First-principles data

PBEsol gives Co2NiCu3Sn6 (#148) (at a pressure of 16 GPa) (remark: without LO-TO splitting) a highest zone-center phonon frequency of 315 cm-1. r2SCAN gives LiAg2AlF6 (#225) (remark: doubtful) a hole mass (harmonic mean over directions) of 2.678 m_e. r2SCAN+D3(BJ) gives GeSnS3Te (P3m1) (-1% biaxial strain in the (0001) plane) a lattice constant a of 3.582 Å, a lattice constant c of 12.29 Å, a density of 5.046 g/cm³, a mean distance to the nearest neighbour of 2.564 Å, a shortest distance from Sn to its first shell of neighbours of 2.545 Å and a longest distance from Sn to its first shell of neighbours of 2.545 Å. r2SCAN predicts that Ga5PN3Sb (#44) has a lowest optical phonon at the zone centre (negative if imaginary) of 38.84 cm⁻¹. MN12-L predicts that Mg2SeTe (P4/mmm) has a mean electron effective mass of 0.30 m_e. PBEsol gives ordered CuTi2Sb0.5P2.5 (#42) a formation energy of -0.62 eV/atom. vdW-DF3-opt2 gives wurtzite ZnS (#186) (shear strain of +6.75% between the [1-100] and [0001] directions) (remark: without LO-TO splitting) a highest zone-center phonon frequency of 332 cm-1. In the lab, unstrained ZnS (F-43m) shows a highest zone-centre phonon of 277 cm⁻¹ (Raman scattering at room temperature). PET-OMat-S (machine-learned potential) gives ZrRu4Zn2Ge (#123) a volume of 14.7 Å³/atom. HSE06 gives MoGeSi (#43) a computed band gap of 0.00 eV. PBEsol predicts that ordered Hf0.5Ti0.5Al2 (#216) (remark: without LO-TO splitting) has a highest zone-center phonon frequency of 530 cm-1. PET-MAD-S 1.6 (machine-learned potential) predicts that AgLaZnIn2 (#119) has a lowest optical phonon at the zone centre (negative if imaginary) of 28.74 cm⁻¹. optB88-vdW gives ordered In0.75Ga0.25P0.25Sb0.75 (#6) (remark: doubtful: it includes the strain energy of another functional's geometry) a formation energy of -0.09 eV/atom. PBEsol gives CdTe (#136) (remark: doubtful) a static dielectric constant of 10.7. As measured, CdTe (phase not stated) has a static permittivity of 10.6 (297 K, component 11, from infrared measurement). r2SCAN predicts that KLiTe (#62) has a computed smallest direct gap of 3.193 eV. HISS gives AlTlBiAsTe4 (P2/m) (remark: doubtful) a computed band gap of 0.26 eV. PET-OMAD-S (machine-learned potential) predicts that B2 YZn (Pm-3m) (at 2 GPa) (remark: without LO-TO splitting) has a highest zone-center phonon frequency of 157 cm-1. PET-OMat-S (machine-learned potential) predicts that Ba3Bi2 (#164) has a volume of 48.0 Å³/atom. HSEsol predicts that Cd5Mn3Se4Te4 (R3m) (on the lattice of Cd5Zn3Se4Te4) has a net magnetic moment of 0.94 μB/atom. GFN1-xTB (tight binding) gives SnGe8Si3 (#25) a shear modulus (Hill average) of 32.39 GPa, a Young's modulus (Hill average) of 84.51 GPa, a Poisson's ratio (Hill average) of 0.305, a Vickers hardness (empirical estimate) of 4.890 GPa, a longitudinal speed of sound in a polycrystal of 5.076 km/s and a transverse speed of sound in a polycrystal of 2.690 km/s. evGW@r2SCAN gives ordered Ge0.5Si0.5O2 (#109) ([110] axis strained uniaxially by +2%) a computed band gap of 6.66 eV. LDA gives Rb3GaP2O8 (#12) a mean electron effective mass of 0.51 m_e. SOGGA predicts that AgGeP (R3m) (on the lattice of AgSiP) (remark: without LO-TO splitting) has a highest zone-center phonon frequency of 454 cm-1. PBEsol gives BaPbW2O6 (#225) a volume of 12.8 Å³/atom. r2SCAN predicts that Mg4GeSe5 (#87) has a mean electronic relative permittivity of 9.517 and a long-wavelength refractive index (mean over directions) of 3.085.